Formula & Symmetry & Case & measured & Functional & Remark & Result \\
\hline
MoCo5 & Cmmm & on the lattice of FeCo5 & - & HSE06 & - & calculated VBM–CBM gap 0.00 eV \\
Li₄UO₅ & I4/m, No. 87 & biaxially strained by +1.5% in the (001) plane & - & HSE06 & - & calculated smallest direct gap 4.213 eV; strain energy 1.864 meV/atom; mean biaxial stress (tension positive) 1.949 GPa \\
Mo₃Ru₄Co & Cmm2, No. 35 & - & - & HSE06 & - & formation energy from the elements 0.25 eV atom⁻¹ \\
In₂Al₆As₇Sb & P3m1, No. 156 & - & - & r²SCAN & - & lattice constant a 4.111 Å; unit-cell edge length c 27.26 Å; crystal density 4.320 g/cc; avg. NN distance rNN 2.508 Å \\
Zr₃TiTe₈ & R3̄m, No. 166 & at p = 1 GPa & - & MS-B86bl & doubtful & N(E) within ~0.4 eV of EF 0.329 states/eV per atom \\
Au₄In₃Sb₃ & P3m1, No. 156 & biaxially strained by +1% in the (0001) plane & - & OFR2 & - & N(E) within ~0.2 eV of EF 0.375 states/eV per atom \\
VZrInAl & P4mm, No. 99 & - & - & PBEsol & - & minimum optical phonon frequency ω_min at the Γ point (imaginary modes negative) 109.2 cm-1 \\
InAl₅Sb₆ & Pm, No. 6 & biaxially strained by -1% in the (001) plane & - & HSE06@PBE & - & calculated smallest direct gap 1.640 eV \\
Ni₂Ag₃ & I4/mmm, No. 139 & - & - & HSE06 & doubtful: the cell isn't fully relaxed & calculated VBM–CBM gap 0.00 eV \\
Ti₃FeTe₆ & R3̄, No. 148 & - & - & vdW-DF-cx & doubtful: it includes the strain energy of another functional's geometry & formation energy from the elements -0.60 eV atom⁻¹ \\
Be₃Zn₄S₅Se₂ & R3m, No. 160 & - & - & MACE-MPA-0 (machine-learned potential) & - & minimum optical phonon frequency ω_min at the Γ point (imaginary modes negative) 40.25 cm-1 \\
TaIr₃Al₂ & P6₃/mmc, No. 194 & - & - & PET-OMAD-S (machine-learned potential) & - & elastic stiffness constant C44 94.89 GPa; isotropic Poisson ratio (VRH) 0.309; polycrystalline P-wave velocity 4.987 km s⁻¹; transverse sound velocity vt of the polycrystalline aggregate 2.620 km s⁻¹; θD^el 355.9 K \\
CrGa & Fd3̄m, No. 227 & - & CrGa (R-3m): volume 13.78 Å³/atom (diffraction) & WC & - & atomic volume 13.1 Å^3/atom \\
CdZn₄O₅ & I4/mmm, No. 139 & +2% biaxial strain parallel to (001), zero out-of-plane strain & - & r²SCAN & - & calculated VBM–CBM gap 0.51 eV \\
FeCo₃Ni₄ & Immm, No. 71 & - & - & MS-B86bl & - & magnetic moment per atom 1.33 μB per atom \\
černýite (Cu₂CdSnS₄) & - & +1% uniaxial deformation along [110], cell otherwise fixed & - & PET-OMat-S (machine-learned potential) & - & strain energy 0.704 meV/atom; uniaxial tensile stress (negative in compression) 1.036 GPa \\
hexagonal W₂N₃ & - & under uniaxial strain of +3.6% in the [0001] direction & unstrained W2N3 (P63/mmc): a = 2.89, c = 15.286 Å & r²SCAN+D3(BJ) & - & lattice constant a 2.887 Å; unit-cell edge length c 15.95 Å; crystal density 11.82 g/cc; avg. NN distance rNN 2.046 Å; min. W–1NN distance 2.003 Å; maximum first-shell bond length around tungsten 2.217 Å \\
Ba₂PtO₂F₂ & I4/mmm, No. 139 & - & - & r²SCAN & - & lattice constant a 4.147 Å; unit-cell edge length c 14.15 Å; crystal density 7.366 g/cc; avg. NN distance rNN 2.390 Å; min. Ba–1NN distance 2.628 Å; maximum first-shell bond length around barium 2.828 Å \\
NbFeBC & P4/nmm, No. 129 & - & - & PBEsol & - & calculated VBM–CBM gap 0.00 eV \\
NpAlGa & P6/mmm & P6/mmm order with 40% unlike pairs & - & HISS & - & magnetic moment per atom 1.42 μB per atom \\
Mg₂Sc₂O₅ & P6₃/mmc, No. 194 & - & - & MACE-MPA-0 (machine-learned potential) & - & formation energy from the elements -3.20 eV atom⁻¹ \\
SnS & P6₃/mmc, No. 194 & - & - & HSE06 & - & N(E) within ~0.2 eV of EF 0.102 states/eV per atom \\
Mn2C & P63/mmc & on the lattice of Mn2N & - & PBEsol+DMFT & - & largest persistent d-electron local moment in the paramagnet 0.129 Bohr magnetons; largest instantaneous d-shell magnetic moment 1.927 Bohr magnetons; quasiparticle mass enhancement 1/Z 1.337 \\
HfNiSi2 & Pmn21 & - & - & r²SCAN & - & atomic volume 13.9 Å^3/atom \\
AlTa₄W₅ & P4/mmm, No. 123 & - & - & r²SCAN & - & reflectance R at λ = 589 nm 56.71 %; refractive index at 589 nm 2.898; imaginary part of the refractive index at 589 nm 3.403; refractive index at 193 nm 1.740; imaginary part of the refractive index at 193 nm 3.152 \\
In₈C₄S₂TeSe & Imm2, No. 44 & - & - & SG4 & - & N(E) within ~0.4 eV of EF 0.249 states/eV per atom \\
InGaAl₂Sb₄ & P222, No. 16 & - & - & PBEsol & - & formation energy from the elements 0.02 eV atom⁻¹ \\
Zr2MoGe2 & P4/mbm & on the lattice of Ti2MoGe2 & - & AM05 & - & N(E) within ~0.2 eV of EF 0.296 states/eV per atom \\
Mg₆SnSiNF & F4̄3m, No. 216 & under uniaxial strain of -2.4% in the [111] direction & - & optB88-vdW & - & calculated VBM–CBM gap 0.00 eV \\
Sb₃Ga₂N₅ & I4̄m2, No. 119 & - & - & optPBE-vdW & - & N(E) within ~0.2 eV of EF 0.205 states/eV per atom \\
SiH3BrClF & Pnma & - & - & r²SCAN+rVV10 & doubtful & directional harmonic mean hole mass ⟨1/mh*⟩⁻¹ 3.288 m₀ \\
Al2CS & I-42d & - & - & HSEsol & - & atomic volume 14.9 Å^3/atom \\